Simulation summary

AgCu2Se2 (P-3m1, trigonal) / r2SCAN+rVV10 / layer thickness between outermost atomic planes 4.15 Å / layer-to-layer distance in the crystal 7.26 Å / shortest distance between atoms in adjacent layers 3.68 Å
NiAu2F8 (P2_1/c, monoclinic), (011) face, F termination above F, Au, F and F / r2SCAN+U / surface energy 0.32 J m⁻²
GeSi2As3 (C2/m) / r2SCAN+rVV10 / exfoliation energy per unit area 16.9 meV Å⁻² / E_exfoliation 56 meV atom⁻¹ / monolayer E_vac − E_VBM 5.65 eV / monolayer EA 3.64 eV
FeNbTe2 (P2_1/c, monoclinic) / r2SCAN+rVV10 / volume 23.8 Å³/atom [experiment: volume 22.91 Å³/atom (293 K, diffraction)]